Computed values

1. matlockite-type bismuth oxyiodide: PBE+D3(BJ) length of lattice vector a 4.002 Å, unit-cell edge length c 9.117 Å, calculated density 8.005 g/cc, mean nearest-neighbour (NN) spacing 2.692 Å [measured: a = 4.018, c = 9.168 Å (tetragonal), density 7.922 g/cm³ (tetragonal, 298 K)]
2. orthorhombic HfTaTi2Si4 (hafnium tantalum titanium silicide) (Pmmm): DFT-r2SCAN computed bandgap 0.00 eV
3. BiInSe3, sheet, +0.75% biaxial strain in its plane: DFT-PBEsol mean nearest-neighbour (NN) spacing 2.786 Å, thickness t measured between outermost atomic centres 6.594 Å, minimum first-shell coordination distance d_min of Se 2.670 Å, first-shell Se bond distance (max.) 3.049 Å
4. Cu3Au-type ScIr3: DFT-PBE cell volume per atom 15.3 Å3/atom
5. trigonal ScInAl2As4 (scandium indium aluminum arsenide) (P3m1), (0001)-plane biaxial strain: -1.5%: DFT (LDA) cell volume per atom 24.4 Å3/atom
6. orthorhombic BiNbO4 (bismuth niobate) (Cmmm): GW (G₀W₀@PBE) computed bandgap 2.08 eV [measured: BiNbO4 (phase not stated): band gap 2.6 eV]
7. cubic Cs2AuInBr6 (cesium gold indium bromide) (Fm-3m), at p = 0.5 GPa: DFT-PBE cell volume per atom 34.2 Å3/atom
8. tetragonal Fe2CoNi intermetallic (P4/mmm), (001)-plane biaxial strain: +1%: DFT (LDA) near-Fermi-level density of states (DOS, window half-width ≈ 0.2 eV) 1.569 states/eV per atom, average electron speed at the Fermi level 2.124 10⁵ m/s, spin polarisation near the Fermi level 38.61 %, largest single-site spin moment (m_max) 1.769 μ_B, E(ε) − E(0) 2.114 meV atom⁻¹, average in-plane stress (σxx + σyy)/2 (tensile > 0) 3.328 GPa
9. rhombohedral BTaC2 (R3m): DFT-PBE lowest Γ-point phonon frequency excluding acoustic modes (imaginary reported as negative) 158.5 cm-1
10. monoclinic ZrGe4SiN8 (C2/m): DFT-PBE directional harmonic mean hole mass ⟨1/mh*⟩⁻¹ 0.391 m_e
11. Cr2MoO9 (Cmmm), on the lattice of W2MoO9: DFT-PBE computed bandgap 0.00 eV
12. Zn7S4Se3 (R3m), R3m order with 43% unlike pairs: DFT-PBE cell volume per atom 21.5 Å3/atom
13. NiSi (Pmmn), +2.4% biaxial strain in the (010) plane: DFT (LDA) (remark: without LO-TO splitting) maximum zone-center phonon frequency (no LO-TO splitting) 397 cm-1 [measured: NiSi (Pnma): highest zone-centre phonon 398 cm⁻¹ (film, Raman scattering at room temperature)]
14. tetragonal ordered InAs0.5P0.5 (P-4m2), (001) in-plane biaxial strain of +2.4%, no out-of-plane cell relaxation: DFT-r2SCAN (remark: without LO-TO splitting) maximum zone-center phonon frequency (no LO-TO splitting) 278 cm-1
15. hexagonal potassium bismuthide (P6_3/mmc): PBE0 computed bandgap 1.08 eV
16. trigonal ZnS (zinc sulfide) (P3m1): DFT-PBE cell volume per atom 20.2 Å3/atom [measured: ZnS (8-layer polytype, P63mc): volume 19.71 Å³/atom (diffraction)]
17. BaSrHf2O6 (P4/mmm): DFT-PBEsol computed direct band gap 3.850 eV
18. monoclinic SnGeS2Se2 (Pm): r2SCAN+D3(BJ) lowest Γ-point phonon frequency excluding acoustic modes (imaginary reported as negative) 81.12 cm-1
19. Sr2GaNbO6 (P4/mmm): DFT (LDA) (remark: doubtful: it includes the strain energy of another functional's geometry) enthalpy of formation -3.24 eV per atom
20. trigonal NbTi2O6 (niobium titanium oxide) (P-3m1): PBE+U magnetic moment per atom 0.11 μ_B/atom
21. orthorhombic Li2TaNbO6 (lithium tantalum niobium oxide) (Pmm2): MACE-MPA-0+D3(BJ) (machine-learned potential) enthalpy of formation -2.70 eV per atom
22. hexagonal WMoSe2Te2 (P-6m2), (0001)-plane biaxial strain: -1.5%: PBE+D3(BJ) lowest Γ-point phonon frequency excluding acoustic modes (imaginary reported as negative) 31.32 cm-1
23. monoclinic ordered Hf0.5Ti0.5N (C2/m): SevenNet-l3i5 (machine-learned potential) enthalpy of formation -1.68 eV per atom
24. AgSbBr4, sheet: DFT (LDA) E_vac − E_VBM 6.11 eV
25. cubic FeNi intermetallic (Pm-3m): PET-OMat-S (machine-learned potential) energy relative to the CuPt-type phase 87.57 meV atom⁻¹
26. SrNiO2 (Cmcm), spins ferromagnetic: DFT-PBE near-Fermi-level density of states (DOS, window half-width ≈ 0.4 eV) 0.400 states/eV per atom, spin polarisation near the Fermi level -29.88 %, largest single-site spin moment (m_max) 0.448 μ_B
27. TaNbO4 (Cmmm): SevenNet-l3i5 (machine-learned potential) cell volume per atom 12.2 Å3/atom
28. InSbTe3, sheet, ε_biax = -0.75% in plane: PBEsol+D3+SOC (remark: doubtful) E_vac − E_VBM 4.67 eV
29. RbLaS2 (R-3m): DFT-PBE length of lattice vector a 4.325 Å, unit-cell edge length c 23.05 Å, calculated density 3.850 g/cc, mean nearest-neighbour (NN) spacing 3.044 Å, minimum first-shell coordination distance d_min of La 2.921 Å, first-shell La bond distance (max.) 2.921 Å [measured: a = 4.292, c = 22.89 Å (α-NaFeO2 type, X-ray diffraction)]
30. tetragonal GeSb2Se2Te2 (I-4m2): DFT-r2SCAN cell volume per atom 29.4 Å3/atom
31. monoclinic TaVO5 (tantalum vanadium oxide) (C2/m): DFT-PBE length of lattice vector a 8.150 Å, lattice constant b 6.537 Å, unit-cell edge length c 8.704 Å, calculated density 4.512 g/cc, mean nearest-neighbour (NN) spacing 1.782 Å, interaxial angle β in the conventional cell 98.08 degrees
32. hexagonal SiC (silicon carbide) (P6_3/mmc): optB86b-vdW (remark: doubtful: it includes the strain energy of another functional's geometry) enthalpy of formation 0.50 eV per atom [measured: SiC (phase not stated): formation enthalpy -65.3 kJ/mol, or -0.338 eV/atom (298 K, marked uncertain)]